DFT results

Q: What does DFT-r2SCAN give for AlZn3Na in P6/mmm, No. 191 (cell parameters taken from NaPt3Al)?
A: The mean distance to the nearest neighbour is 2.629 Å and the mean distance from the Zn site to its 2 nearest neighbours is 2.544 Å.

Q: What does optB88-vdW give for CuO in P42/mmc, No. 131?
A: The volume is 11.1 Å³/atom.
Measurements on CuO (C2/c) find a volume of 10.13 Å³/atom (diffraction).

Q: What does DFT-PBEsol give for Y2O3 in P-4m2, No. 115?
A: The density is 4.895 g/cm³, the mean distance to the nearest neighbour is 2.250 Å, the lattice constant a is 3.740 Å, the lattice constant c is 5.477 Å and the mean distance from the Y site to its 6 nearest neighbours is 2.283 Å.
In experiments on Y2O3 (bixbyite, Ia-3), the density is 5.04 g/cm³.

Q: What does DFT (LDA) give for Ti2B in Fd-3m, No. 227?
A: The volume is 13.7 Å³/atom.